Computed values

Compound  Space group  Case  Theory  Remark  ΔHf [eV atom⁻¹]  expt.
orthorhombic Co3NiSi8  Pmmm  -  PBE  doubtful: it includes the strain energy of another functional's geometry  -0.46  -
Pd3Ni3GeSi2  P-6  -  TPSS  doubtful: it includes the strain energy of another functional's geometry  -0.59  -
beta-Ge3N4  P63/m  -  MS2  doubtful: it includes the strain energy of another functional's geometry  -0.07  Ge3N4 (phase not stated): formation enthalpy -65.3 kJ/mol, or -0.0967 eV/atom (298 K)
monoclinic HfTaTe4  P2/m  -  r²SCAN  doubtful: it includes the strain energy of another functional's geometry  -0.65  -
Bi2S2Te  I41md  -  LDA  doubtful: it includes the strain energy of another functional's geometry  -0.10  -
MnCo3  P2/m  -  WC  doubtful: it includes the strain energy of another functional's geometry  0.12  -
orthorhombic Au2Bi2SnSb  Pmm2  -  PBEsol  -  -0.05  -
hexagonal ReSeTe  P-6m2  -  PBE+D3(BJ)  -  0.07  -
cubic MgAuF3  Pm-3m  -  PET-MAD-S 1.6 (machine-learned potential)  -  -2.40  -
monoclinic AlSc2N3  C2/m  C2/m configuration, 50% heteroatomic pairs  PBE  -  -1.58  -
tetragonal In2Ga3P5  I-4m2  -  PBE  -  -0.32  -
SrCaHfSnO6  F-43m  -  PBE  doubtful: it includes the strain energy of another functional's geometry  -2.70  -
orthorhombic CrMn2  Fmmm  -  PET-OMat-S (machine-learned potential)  -  0.05  -
tetragonal hafnium silicate  I4_1md  -  SevenNet-l3i5 (machine-learned potential)  -  -2.91  HfSiO4 (I41/amd): formation enthalpy -2050 kJ/mol (powder, 298 K, drop solution calorimetry)
monoclinic Al8C3Sn3  C2/m  -  PET-OMat-S (machine-learned potential)  -  0.22  -
monoclinic Sc5InAlN7  Cm  -  r²SCAN  -  -1.72  -
tetragonal Zn2SSe  P-4m2  -  PET-MAD-S 1.6 (machine-learned potential)  -  -0.94  -
hexagonal lithium borocarbide  P6_3/mmc  -  MS2  -  -0.43  -
monoclinic NbPtSe2Te2  P2/m  -  r²SCAN+rVV10  doubtful: it includes the strain energy of another functional's geometry  -0.43  -
GaAlN2  P3m1  -  PBE  -  -0.92  -
orthorhombic chromium vanadate  Cmmm  -  PBEsol  -  -2.30  -
monoclinic Ti2TaNb2N5  C2/m  -  SevenNet-l3i5 (machine-learned potential)  -  -1.28  -
hexagonal Mn6IrNi  P-6m2  -  r²SCAN  doubtful: a missing or small moment may come from starting with too little spin, or none  0.26  -
tetragonal SrHfCu2Sb4  P4mm  -  PET-MAD-S 1.6 (machine-learned potential)  -  -0.43  -